First-principles data

BEEF-vdW run on VHfS₄ (vanadium hafnium sulfide) in I-4, no. 82 finished: net magnetic moment μ = 0.2 Bohr magnetons per atom
MS-PBEl run on L12-ordered CoPt₃, under uniaxial strain of +1% in the [001] direction finished: net magnetic moment μ = 0.8 Bohr magnetons per atom; vs observed: unstrained Co0.25Pt0.75 (Pm-3m): saturation moment per atom 0.61 μB
PBEsol run on gamma-nickel orthosilicate, -1.5% [111] uniaxial strain, lateral dimensions fixed finished: net magnetic moment μ = 0.6 Bohr magnetons per atom
r2SCAN run on BaLaFe₄O₇ (barium lanthanum iron oxide) in I-4, no. 82 finished: net magnetic moment μ = 1.3 Bohr magnetons per atom
HSE06 run on Fe₂Si (diiron silicide) in P-3m1, no. 164, under uniaxial strain of -0.8% in the [0001] direction finished: net magnetic moment μ = 1.5 Bohr magnetons per atom
r²SCAN+rVV10 run on ReFeCoGe (rhenium iron cobalt germanide) in F-43m, no. 216 finished: net magnetic moment μ = 1.0 Bohr magnetons per atom
PBEsol run on BaRhTeO₆ in P312, no. 149 finished: net magnetic moment μ = 0.1 Bohr magnetons per atom
LDA+U run on cubic perovskite thallium manganese fluoride, under uniaxial strain of -2% in the [001] direction finished: net magnetic moment μ = 0.0 Bohr magnetons per atom
mBEEF run on Au-Ni compound Au₃Ni₄ in C2/m, no. 12 finished: net magnetic moment μ = 0.5 Bohr magnetons per atom
PBEsol run on MnFe₆Ge₆ (manganese iron germanide) in P6/mmm, no. 191, under uniaxial strain of +2% in the [11-20] direction finished: net magnetic moment μ = 0.9 Bohr magnetons per atom
SOGGA run on Sm-Y-Co compound SmYCo in Immm, no. 71, +1% (100) biaxial strain (remark: doubtful) finished: net magnetic moment μ = 2.0 Bohr magnetons per atom
LDA run on FeB in Cmcm, spins 120° spiral finished: net magnetic moment μ = 0.0 Bohr magnetons per atom; vs observed: FeB (FeB type, Pnma): saturation moment per atom 0.56 μB (bulk magnetic measurements)
HSE06+D3(BJ) run on HfVSn₂S₈ (hafnium vanadium tin sulfide) in P3m1, no. 156, ferromagnetic order finished: net magnetic moment μ = 0.1 Bohr magnetons per atom
HSE06 run on Ni-Mg compound Ni₈Mg in I4/mmm, no. 139, fixed Ni₈Al cell finished: net magnetic moment μ = 0.6 Bohr magnetons per atom
optB88-vdW run on MnFePd2Ni4 in P4/mmm, +0.5% biaxial strain in the (001) plane finished: net magnetic moment μ = 1.2 Bohr magnetons per atom
r2SCAN run on TiHf₂VO₈ (titanium hafnium vanadium oxide) in C222, no. 21, +2% (100) biaxial strain finished: net magnetic moment μ = 0.1 Bohr magnetons per atom